DFT results

[PBEsol] ilmenite-type MgSnO3 (R-3), (0001) in-plane biaxial strain of -1%: calculated smallest direct gap = 3.014 eV
[r2SCAN] trigonal CoIrNiSi6 (P3m1): density = 6.522 g/cm³, mean distance to the nearest neighbour = 2.313 Å, lattice constant a = 3.848 Å, lattice constant c = 9.499 Å, mean distance from the Ir site to its 8 nearest neighbours = 2.432 Å
[PBEsol] LiNbO3-type MgSiO3, uniaxial ε_[0001] = +3%, ε⊥ = 0: energy relative to the unstrained cell = 8.317 meV/atom, uniaxial stress, positive in tension = 10.22 GPa
[PBEsol] cubic Ca3VO4 (Pm-3m): bulk modulus = 130 GPa
[PBEsol] arsenopyrite-type RuSbS: calculated band gap = 0.93 eV
[revPBE] VZrS4, ultrathin sheet: work function = 5.68 eV
[rev-vdW-DF2] orthorhombic Ag2TeO3 (Pma2): volume = 14.9 Å³/atom; vs experiment: Ag2TeO3 (P21/c): volume = 15.13 Å³/atom (diffraction)
[PBE] PbCdSSe (P63mc), -2.25% uniaxial strain along [0001], other dimensions held: calculated smallest direct gap = 1.219 eV
[optB88-vdW] orthorhombic P2Se5 (Fdd2), +2.4% biaxial (100) strain at constant perpendicular cell length (remark: doubtful: the gap is so narrow that the bands may be inverted): hole mass (harmonic mean over directions) = 0.931 m_e
[SevenNet-0 (machine-learned potential)] cubic PdSe2 (Pa-3): shear modulus (Hill average) = 5.41 GPa, Young's modulus (Hill average) = 15.85 GPa, elastic constant C11 = 82.88 GPa, elastic constant C12 = 67.78 GPa, elastic constant C44 = 4.32 GPa, Poisson's ratio (Hill average) = 0.464
[LDA] SnSiC2 (P3m1), -2.25% biaxial strain in the (0001) plane: calculated band gap = 1.55 eV
[GLLB-SC] spinel Sn3N4: mean electron effective mass = 0.12 m_e
[PBEsol] rhombohedral Mn2BiBr (R3m) (remark: doubtful: it includes the strain energy of another functional's geometry): formation energy = 0.14 eV/atom
[PBE+D3(BJ)] trigonal Mo4S3Se2Te3 (P3m1): lattice constant a = 3.301 Å, lattice constant c = 25.58 Å, density = 7.019 g/cm³, mean distance to the nearest neighbour = 2.531 Å
[r2SCAN] Sb2S2Te (I4/mmm): calculated band gap = 0.00 eV
[PBEsol] Tl3Br2I (P-6m2), +1% uniaxial strain along [0001], other dimensions held: mean distance to the nearest neighbour = 3.316 Å, shortest distance from Tl to its first shell of neighbours = 3.287 Å, longest distance from Tl to its first shell of neighbours = 3.437 Å